Formula; Symmetry; System; measured; Method; Remark; Volume [Å³/atom]
MoP2; C2/m; -; -; HSE06 hybrid DFT; -; 14
Pt5S3Se5Te2; P3m1, trigonal; -; -; optB86b-vdW; -; 21
HfV2SSe5; P3m1; -; -; r2SCAN+D3(BJ); -; 21
Sr2PdAl; R3m, rhombohedral; -; -; vdW-DF2; -; 36
HfHgCu4; F-43m; -; -; r2SCAN meta-GGA; -; 14
WVSi2; P-6m2, hexagonal; -; -; BEEF-vdW; -; 14
GaSnSe3; P-31m, trigonal; -; -; rVV10; -; 27
bismuth oxyselenide; I4/mmm, tetragonal; +3% equibiaxial strain in (100); unstrained Bi2O2Se (I4/mmm): volume = 18.49 Å³/atom (diffraction); GGA-PBEsol; -; 19
BaCaLa2Rh; P4/mmm, tetragonal; -; -; GGA-PBEsol; -; 37
LaHBrI; R3m, rhombohedral; 0.5 GPa; -; HSE06+D3; -; 27
Au2MgSiTe4; I-4; -; -; optB88-vdW; -; 32
Sr6AgN; C2/m, monoclinic; -; -; DFT-LDA; -; 35
LiTaTe2; P6_3/mmc, hexagonal; -; -; SCAN0; -; 22
titanium aluminide; P2_1/m, monoclinic; -; -; GGA-PBEsol; doubtful: it relaxed to a cell whose proportions differ from the given one's by over 8%; 16
HgCd2S2Se; I-4m2; -; -; PET-OMAD-S (machine-learned potential); -; 26
boron nitride; Fmm2, orthorhombic; -; BN (F-43m): volume = 5.91 Å³/atom (diffraction); rVV10; -; 9
ZrZn2Si; P4/mmm; -; -; r2SCAN+D3(BJ)-ATM; -; 16
Y2Co2In; Immm, orthorhombic; -; -; MACE-MPA-0 (machine-learned potential); -; 20
Cs2NiF5; P4/mmm, tetragonal; -; -; r2SCAN meta-GGA; -; 21
silver fluoride; P6_3/mmc, hexagonal; -; AgF (Fm-3m): volume = 14.89 Å³/atom (diffraction); vdW-DF3-opt1; -; 14
AuCuHgSnS4; I-4, tetragonal; -; -; WC; -; 23
ScAuO2; R-3m, rhombohedral; +3% equibiaxial strain in (0001); -; GGA-PBEsol; -; 14
MoWAl4; Cmmm, orthorhombic; -; -; optB86b-vdW; -; 15
LiNaO; P4/nmm, tetragonal; -; -; r2SCAN meta-GGA; -; 12